Computed values

ordered Hf0.2Ti0.8N (I4/mmm) by BEEF-vdW => density of states N(E) averaged over approximately E_F ± 0.2 eV 0.435 states/eV per atom
ordered Sb2AsTe0.5S1.5 (Cm), -1.6% uniaxial strain along [010] by r2SCAN+D3(BJ) => volume 26.0 A^3/atom
ordered GeS0.2Te0.8 (R-3m) by r²SCAN => median photon energy of the optical transitions 1.335 eV
mercury selenide (P3_221), +0.8% uniaxial strain along [1-100] by r²SCAN => energy difference ΔE with respect to the unstrained lattice 0.085 meV atom⁻¹, axial stress under uniaxial loading (tensile positive) 0.150 GPa
SmFeGe (P4/nmm) by GGA-PBEsol => formation energy per atom -0.47 eV atom⁻¹
RbKCdTe (F-43m) by DFT-LDA => formation energy per atom -0.57 eV atom⁻¹
Sc4In3Se (Cmmm) by GGA-PBEsol => formation energy per atom -0.61 eV atom⁻¹
Ti4NbCo5 (P4/mmm), at 12 GPa by GGA-PBEsol (remark: doubtful) => density of states N(E) averaged over approximately E_F ± 0.2 eV 1.001 states/eV per atom, maximum atom-resolved spin moment 0.612 μB
Rh4NiCu (P3m1) by PET-OMat-S (machine-learned potential) => Hill shear modulus 85.37 GPa, E_Hill 225.5 GPa, C11 356.2 GPa, C12 147.3 GPa, C13 135.0 GPa, C33 339.1 GPa
Ba3Sr2CdO6 (C2) by HSE => formation energy per atom -2.37 eV atom⁻¹
CH7N7O4 (Pc) by r2SCAN+D4 => volume 9.0 A^3/atom; vs lab value: volume 9.59 Å³/atom (293 K, diffraction)
ordered In0.4Al0.6P0.2As0.8 (Imm2), +3% biaxial strain in the (001) plane, other dimensions held by GW (G0W0 from HSE06) => theoretical bandgap 1.70 eV
SrAcFeO4 (I4mm), spins parallel by N12 => total magnetic moment per atom 0.43 μB per atom
HfZr2S6 (P-31m), on the lattice of HfTi2S6 by PBE0 => theoretical E_g^dir 2.774 eV
Cs4RbAuO2S (P4/mmm) by SevenNet-0 (machine-learned potential) => bulk modulus B 19 GPa
MgPb3S4 (C2/m), +1% biaxial strain in the (001) plane by AK13 => theoretical bandgap 2.11 eV